DFT results

[hybrid DFT (HSE06)] AgCd2GaS4 (space group Pmn21): calculated bandgap energy = 2.25 eV; vs experiment: optical gap 2.15 eV (orthorhombic, 300 K)
[DFT (r2SCAN)] Cu2Ga2Te3S (space group C2): calculated bandgap energy = 0.75 eV
[DFT (r2SCAN)] Ca7Hf(BO3)6 (space group R-3): calculated bandgap energy = 5.17 eV
[DFT (r2SCAN)] AuAgO₂ (space group P2₁/c, no. 14): calculated bandgap energy = 0.80 eV
[DFT (r2SCAN)] PbCo₆Gd₁₂ (space group Im-3, no. 204): calculated bandgap energy = 0.00 eV
[hybrid DFT (HSE06)] CsNaCdS2 (space group I-4m2): calculated bandgap energy = 2.72 eV
[hybrid DFT (HSE06)] Sr4Fe6O13 (space group Iba2): calculated bandgap energy = 2.55 eV
[hybrid DFT (HSE06)] ordered Mg₀.₅Zn₀.₅O (space group P3m1, no. 156): calculated bandgap energy = 3.53 eV; vs experiment: Mg0.5Zn0.5O (alloy, P63mc): band gap 4.5 eV (film)
[evGW0] PbSb2O6-type calcium metaantimonate: calculated bandgap energy = 5.93 eV; vs experiment: band gap 3.6 eV (layered structure)
[hybrid DFT (HSE06)] Mg₃Li₂Cl₈ (space group R-3m, no. 166): calculated bandgap energy = 6.51 eV
[hybrid DFT (HSE06)] Te2O5 (space group P21): calculated bandgap energy = 3.25 eV
[hybrid DFT (HSE06)] Ca2LaTaO6 (space group P21): calculated bandgap energy = 5.93 eV
[r2SCAN+U+rVV10] güggenite (MgCu₂O₃): calculated bandgap energy = 2.04 eV; vs experiment: band gap 1.0 eV
[hybrid DFT (HSE06)] Ga₂SrTe₄ (space group Cccm, no. 66): calculated bandgap energy = 1.07 eV; vs experiment: Ga2SrTe4 (I4/mcm): band gap 0.93 eV (powder, 295 K, diffuse reflectance)
[hybrid DFT (HSE06)] MnNa₂GeS₄ (space group I-4, no. 82): calculated bandgap energy = 3.39 eV
[G0W0 with spin-orbit coupling] Sn₂Sr₃O₇ (space group Cmcm, no. 63): calculated bandgap energy = 4.70 eV